Simulation summary

Task: estimate the DFT-PBE result for the (110) surface plane of GaP (gallium monophosphide) (film thickness 15.6 Å).
Answer: EA 4.1 eV
When it is measured, the electron affinity is 3.74 eV ((110) face, photoemission ionisation energy less the band gap).

Q: What does DFT-r2SCAN give for the (010) surface plane of ordered Ge0.5SiSn0.5C [Cm, No. 8] (film thickness 6.9 Å)?
A: The EA is 4.6 eV.

Q: What does HSE06@PBE give for a two-dimensional (2D) nanosheet of InTeI [P2_1/c, No. 14] (1L nanosheet)?
A: The EA is 4.2 eV.

Task: estimate the PBE0@PBE result for the (10-10) surface plane of wurtzite aluminium antimonide (film thickness 11.3 Å).
Answer: EA 3.2 eV
Experiment gives AlSb (zincblende, F-43m) an electron affinity of 3.6 eV (300 K).

Task: estimate the DFT-PBEsol result for a thin (110)-oriented layer of SiS2 (silicon(IV) sulfide) (thickness: approx. 14 Å).
Answer: EA 4.3 eV

Q: What does PW91 give for the (11-20) surface plane of Ge4Si3C [P3m1, No. 156] (film thickness 7.6 Å)?
A: The EA is 4.4 eV.

Q: What does DFT-PBE give for the (010) surface plane of BaNCSCl [P2_1/m, No. 11] (film thickness 9.2 Å)?
A: The EA is 1.5 eV.

Task: estimate the DFT (LDA) result for the (110) surface plane of AlN (aluminium nitride) [F-43m, No. 216] (film thickness 6.2 Å).
Answer: EA 3.3 eV
As measured, AlN (wurtzite, P63mc) has an electron affinity of 1.9 eV (298 K).

Task: estimate the r²SCAN+rVV10 result for the (0001) surface plane of α-quartz silicon(IV) oxide [P3_221, No. 154] (film thickness 7.3 Å).
Answer: EA 4.9 eV
In experiments on SiO2 (amorphous), the electron affinity is 0.9 eV (300 K, approximate).

Task: estimate the DFT-PBEsol result for the (10-10) surface plane of MgCd5S5Se [P31m, No. 157] (film thickness 6.2 Å).
Answer: EA 3.9 eV

Task: estimate the DFT-PBEsol result for the (100) surface of AlSc4N5 [I4/m] (6.9 Å film).
Answer: EA 2.6 eV

Task: estimate the PBE+D3(BJ) result for a sheet of Ga2TeSe (remark: doubtful).
Answer: EA 3.8 eV

Q: What does rVV10 give for a two-dimensional (2D) nanosheet of ordered Sn0.5Ge0.5Se [Pmc2_1, No. 26] (1L nanosheet) (remark: doubtful)?
A: The EA is 3.9 eV.

Q: What does DFT (LDA) give for the (111) surface of K2S [Fm-3m] (8.6 Å film)?
A: The EA is 0.7 eV.

Task: estimate the RPBE result for the (001) surface plane of ZnP2O6 (zinc metaphosphate) [C2/c, No. 15] (film thickness 7.1 Å).
Answer: EA 4.5 eV

Q: What does DFT-PBE give for a two-dimensional (2D) nanosheet of ordered W0.5Mo0.5S1.25Te0.75 [Cm, No. 8] (2-layer stack) (remark: doubtful)?
A: The EA is 3.1 eV.